Simulation summary

WCo4NiSi9 [R3m], -2.4% uniaxial deformation along [1-100]
functional: MACE-MPA-0 (machine-learned potential)
volume: 13.3 Å³/atom

NbIrCo [P63/mmc]
functional: AM05
volume: 13.7 Å³/atom

KCdCO3F [P-6m2], at 3 GPa
functional: PET-MAD-S 1.6 (machine-learned potential)
volume: 13.4 Å³/atom
measured: KCdCO3F (P-6m2) at ambient pressure: volume = 14.44 Å³/atom (293 K, diffraction)

Ca2Rh [Fm-3m]
functional: PET-OMat-S (machine-learned potential)
volume: 27.8 Å³/atom

CaAl2Bi2 [P63/mmc]
functional: DFT (LDA)
volume: 29.3 Å³/atom

Hf4BP3 [Pm-3m], at 1.5 GPa
functional: DFT-r2SCAN
volume: 16.7 Å³/atom

Co2Al3 [I4/mmm], at 4.5 GPa
functional: PET-OMat-S (machine-learned potential)
volume: 12.1 Å³/atom

Y2GaAlN4 [C2/m], +0.5% uniaxial deformation along [010]
functional: DFT-PBEsol
volume: 11.6 Å³/atom

NbMo2Se4Te2 [P-6m2], +0.8% uniaxial strain along [11-20]
functional: rev-vdW-DF2
volume: 23.1 Å³/atom

Sn4Ge2STe5 [P3m1]
functional: DFT-r2SCAN
volume: 29.9 Å³/atom

HfWO4 [I-4m2]
functional: DFT-PBEsol
volume: 12.4 Å³/atom

Cs2NaLi2Br5 [P1]
functional: PET-OMAD-S+D3(BJ) (machine-learned potential)
volume: 29.6 Å³/atom

HfMnRhFe [F-43m]
functional: DFT-r2SCAN
volume: 14.8 Å³/atom

C3H3IN2O3 [P21/m], at 1.5 GPa
functional: HSE06+D3(BJ)
volume: 11.7 Å³/atom

Ti3MoN4 [R-3m], +2% biaxial strain in the (0001) plane
functional: GFN1-xTB (tight binding)
volume: 9.9 Å³/atom

Ru3PtAl4 [R-3m]
functional: TM
volume: 13.3 Å³/atom

Zn2CdSnO4 [Imm2]
functional: DFT-PBEsol
volume: 15.9 Å³/atom

Fe3Zn [Immm]
functional: MACE-MPA-0 (machine-learned potential)
volume: 12.3 Å³/atom

C4Br6 [R-3m], at 4.5 GPa
functional: r²SCAN+D4
volume: 21.3 Å³/atom

Ag5Al [Cmmm]
functional: EAM (force field)
volume: 16.9 Å³/atom

NbCr2Se5S [Cm], +1% uniaxial deformation along [010]
functional: rev-vdW-DF2
volume: 20.2 Å³/atom

AgCu3Al8 [C222]
functional: MACE-MPA-0 (machine-learned potential)
volume: 15.7 Å³/atom

SnGe5Pb2 [Pmm2], -1.5% uniaxial deformation along [001]
functional: DFT-r2SCAN
volume: 28.5 Å³/atom

ReSnTeS2Se [Cm]
functional: PET-OMAD-S (machine-learned potential)
volume: 23.6 Å³/atom